First-principles data

Within DFT (PBEsol), ordered Hf₀.₆Zr₀.₄N (space group R3̄m) (-0.75% biaxial strain in the (0001) plane) is found to have a volume per atom of 11 Å³/atom.
Co₂Gd₃B₆ (space group P6₃/m) was studied in PBE+U, where its volume per atom equals 14 Å³/atom.
Ni₂CoIrSi₈ (space group R3m) (at 6 GPa) was studied in GFN1-xTB (tight binding), where its volume per atom equals 14 Å³/atom.
Within DFT (PBEsol), PbAg₂GeS₄ (space group Fmm2) is found to have a volume per atom of 23 Å³/atom.
Within r2SCAN meta-GGA, TiZr₂Pb₃O₉ (space group Pm) (+0.8% biaxial strain in the (010) plane) is found to have a volume per atom of 14 Å³/atom.
PtZrSi (space group Pnma) (-1.5% biaxial strain in the (001) plane) was studied in DFT (PBEsol), where its volume per atom equals 16 Å³/atom. In experiments on unstrained PtZrSi (Pnma), the volume is 16.17 Å³/atom (295 K, diffraction).
Within SevenNet-0 (machine-learned potential), ordered CdSe₀.₅Te₀.₅ (space group R3m) is found to have a volume per atom of 33 Å³/atom.
Within DFT (PBE), CuPt-ordered InGaAs2 (space group R3m) (+2.4% biaxial strain in the (0001) plane) is found to have a volume per atom of 28 Å³/atom.
Within r2SCAN meta-GGA, PbGeC₂ (space group P4̄m2) (+1% uniaxial strain along [110]) is found to have a volume per atom of 15 Å³/atom.
ordered Si₀.₅Sn₀.₅ (space group P6₃mc) was studied in DFT (PBE), where its volume per atom equals 28 Å³/atom.
Within DFT (PBEsol), TiScN₂ (space group P4/mmm) (at 5 GPa) is found to have a volume per atom of 10 Å³/atom.
Al₆AgCo (space group P6̄m2) was studied in RPBE, where its volume per atom equals 16 Å³/atom.
Within DFT (PBEsol), ordered Mg₀.₂₅Zn₀.₇₅O (space group Pc) is found to have a volume per atom of 12 Å³/atom.
Bi₂Zn₃MgS (space group P4/mmm) was studied in DFT (PBE), where its volume per atom equals 27 Å³/atom.
Within PBE+U, ordered Cd₀.₅Zn₀.₅S (space group R3m) is found to have a volume per atom of 23 Å³/atom.
germanium(II) sulfide (GeS) (space group R3m) was studied in DFT-LDA, where its volume per atom equals 19 Å³/atom. When GeS (Pnma) is measured, the volume is 20.48 Å³/atom (diffraction).
PdSe (space group P63/mmc) (+1% uniaxial strain along [0001]) was studied in r2SCAN meta-GGA, where its volume per atom equals 18 Å³/atom. When unstrained PdSe (P42/mbc) is measured, the volume is 19.50 Å³/atom (153 K, diffraction).
Within rev-vdW-DF2, W2SSe3 (space group P3m1) (-2.4% biaxial strain in the (0001) plane) is found to have a volume per atom of 19 Å³/atom.
Sn₂CoCu₅ (space group Pmm2) (at 2.5 GPa) was studied in DFT (PBE), where its volume per atom equals 14 Å³/atom.
Within PBE+D3, zinc-blende gallium monophosphide is found to have a volume per atom of 21 Å³/atom. As measured, it has a volume of 20.24 Å³/atom (diffraction).
Within bond-order (force field), ordered Cd₀.₅Zn₀.₅Te (space group P3m1) (at 1.5 GPa) is found to have a volume per atom of 30 Å³/atom.
GeSi₃C₃Sn (space group Cm) was studied in PET-MAD-S 1.6+D3(BJ) (machine-learned potential), where its volume per atom equals 14 Å³/atom.
Within MACE-MPA-0 (machine-learned potential), monoclinic zirconium oxide (at 7.5 GPa) is found to have a volume per atom of 12 Å³/atom. In the lab, ZrO2 (P21/c) at ambient pressure shows a volume of 11.72 Å³/atom (diffraction).
Within DFT-LDA, AlGeSiO₆ (space group P2) (+0.8% biaxial strain in the (001) plane) is found to have a volume per atom of 16 Å³/atom.
Within DFT (PBE), antiperovskite GaMn₃C (spins ferromagnetic) is found to have a volume per atom of 11 Å³/atom. In the lab, GaMn3C (Pm-3m) shows a volume of 11.83 Å³/atom (diffraction).
AlGa₆Sb₇ (space group Imm2) (+1% biaxial strain in the (001) plane) was studied in r2SCAN meta-GGA, where its volume per atom equals 29 Å³/atom.
Within WC, antifluorite dipotassium selenide (space group Fm3̄m) is found to have a volume per atom of 36 Å³/atom. Experiment gives it a volume of 37.69 Å³/atom (diffraction).
CaPbCuO3 (space group Imm2) (at 2.5 GPa) was studied in PET-OMat-S (machine-learned potential), where its volume per atom equals 14 Å³/atom.
Within PET-OMat-S (machine-learned potential), 3R-CuInO₂ is found to have a volume per atom of 14 Å³/atom. Experimentally, it has a volume of 13.60 Å³/atom (diffraction).
tungsten(VI) sulfide (WS₃) (space group P6/mmm) was studied in PET-MAD-S 1.6 (machine-learned potential), where its volume per atom equals 27 Å³/atom.
zinc metatitanate (ZnTiO₃) (space group Pm3̄m) (at 3 GPa) was studied in MACE-MPA-0 (machine-learned potential), where its volume per atom equals 11 Å³/atom.
cubic SrVO3 (space group Pm-3m) was studied in DFT (PBEsol), where its volume per atom equals 11 Å³/atom. Measurements on it find a volume of 11.35 Å³/atom (diffraction).